DFT results

## Na2Mg3Sn2 (Ibam)
r2SCAN meta-GGA results
cell volume per atom: 24.9 Å3/atom

## U2IrGe2 (C2/m)
r2SCAN meta-GGA results
cell volume per atom: 21.1 Å3/atom

## ZnNiF5 (C2)
r2SCAN+U results
cell volume per atom: 11.1 Å3/atom

## Be (Pnma)
r2SCAN meta-GGA results
cell volume per atom: 8.0 Å3/atom
lab value: Be (P63/mmc): volume = 8.11 Å³/atom (diffraction)

## SrPtSn3 (I4mm)
DFT (PBE) results
cell volume per atom: 27.0 Å3/atom

## KIr2As2 (I4/mmm)
r2SCAN meta-GGA results
cell volume per atom: 21.7 Å3/atom

## α-TeO2
r2SCAN+rVV10 results
cell volume per atom: 14.6 Å3/atom
lab value: volume = 14.66 Å³/atom (diffraction)

## LiTcAs (P4/nmm)
r2SCAN meta-GGA results
cell volume per atom: 16.7 Å3/atom

## KFeCl4 (Ama2)
DFT (PBE) results
cell volume per atom: 33.8 Å3/atom
lab value: KFeCl4 (P21): volume = 29.37 Å³/atom (293 K, diffraction)

## Ba3CdGa2Si3 (P-62m)
r2SCAN meta-GGA results
cell volume per atom: 27.9 Å3/atom

## Li3Cu5S5 (P3m1)
r2SCAN meta-GGA results
cell volume per atom: 15.4 Å3/atom

## K2FeVBr6 (P2_1/c)
r2SCAN+U results
cell volume per atom: 28.3 Å3/atom

## K4As2O7 (P1)
DFT (PBE) results
cell volume per atom: 18.2 Å3/atom

## YHf2N2 (P-3m1)
r2SCAN meta-GGA results
cell volume per atom: 15.2 Å3/atom

## CaBeNF (I2_12_12_1)
r2SCANh results
cell volume per atom: 11.6 Å3/atom

## LaCrO4Cl (C2/m)
r2SCAN meta-GGA results
cell volume per atom: 18.2 Å3/atom

## Y4Ir3 (I-43d)
r2SCAN meta-GGA results
cell volume per atom: 22.4 Å3/atom

## B6Sb (Pm-3m)
DFT (PBE) results
cell volume per atom: 10.6 Å3/atom

## Zr2TaC2H2 (R-3m)
DFT (PBE) results
cell volume per atom: 10.8 Å3/atom

## La3Y3ScPd3 (P6_3mc)
DFT (PBE) results
cell volume per atom: 28.1 Å3/atom

## Lu2PaS4 (P2/m), no spin
r2SCAN meta-GGA results
cell volume per atom: 22.6 Å3/atom

## CoCl2·2H2O (C2/m)
r2SCAN meta-GGA results
cell volume per atom: 11.5 Å3/atom

## RbCrCl3 (Pm-3m)
r2SCAN+rVV10 results
cell volume per atom: 24.1 Å3/atom

## CeTa3O9 (Pmmm)
r2SCAN meta-GGA results
cell volume per atom: 14.0 Å3/atom
lab value: CeTa3O9 (C2/m): volume = 12.00 Å³/atom (diffraction)